DFT results

Formula  Space group  Case  Theory  Remark  Computed band gap [eV]  observed
barium orthothiosilicate (Ba<sub>2</sub>SiS<sub>4</sub>)  No. 40  -  HSE06  -  4.11  -
Mg2SnGe2O8  C2/m  -  HSE06  -  4.65  -
SbGaPAs  No. 160  -  WC  -  0.00  -
SrCu<sub>2</sub>Sn<sub>2</sub>  No. 12  +2% [001] uniaxial strain  HSE06  -  0.00  -
10H-carborundum  No. 156  -1% [0001] uniaxial strain  GLLB-SC  -  3.33  unstrained SiC (α, P63mc): band gap 3.03 eV (0 K, indirect)
SrCaF<sub>2</sub>Br<sub>2</sub>  No. 2  -  HSE06  -  5.97  -
diarsenic triselenide (As<sub>2</sub>Se<sub>3</sub>)  No. 12  +3% [100] uniaxial strain  LDA  -  0.49  unstrained As2Se3 (amorphous): optical gap 1.76 eV (298 K, Tauc gap)
VWGe<sub>4</sub>  No. 12  -  HISS  -  0.00  -
Hf<sub>2</sub>O  No. 164  -  PBEsol  -  0.00  -
InGa<sub>3</sub>P<sub>2</sub>Sb<sub>2</sub>  No. 156  (0001) biaxial strain, ε<sub>∥</sub> = +3%, ε<sub>⊥</sub> = 0  r2SCAN  -  0.00  -
magnesium germanium nitride (MgGeN<sub>2</sub>)  No. 166  biaxial ε<sub>∥</sub> = -1%, (10-10) plane  HSE06  -  3.82  MgGeN2 (Pna21): band gap 4.28 eV (film, optical transmittance)
WTa<sub>2</sub>Mo<sub>6</sub>  No. 162  -  LAK  -  0.00  -
ScAlSi<sub>2</sub>O<sub>7</sub>  No. 5  same cell size and shape as LuAlSi<sub>2</sub>O<sub>7</sub>  PBE0  -  6.99  -
MoBr<sub>6</sub>  No. 162  -  TASK  -  0.56  -
diphosphorus triselenide (P<sub>2</sub>Se<sub>3</sub>)  No. 164  same cell size and shape as As<sub>2</sub>Se<sub>3</sub>  rev-vdW-DF2  -  0.00  -
SrCaIr<sub>2</sub>Fe<sub>2</sub>Sn<sub>4</sub>  No. 21  -  optB86b-vdW  not the ground state  0.00  -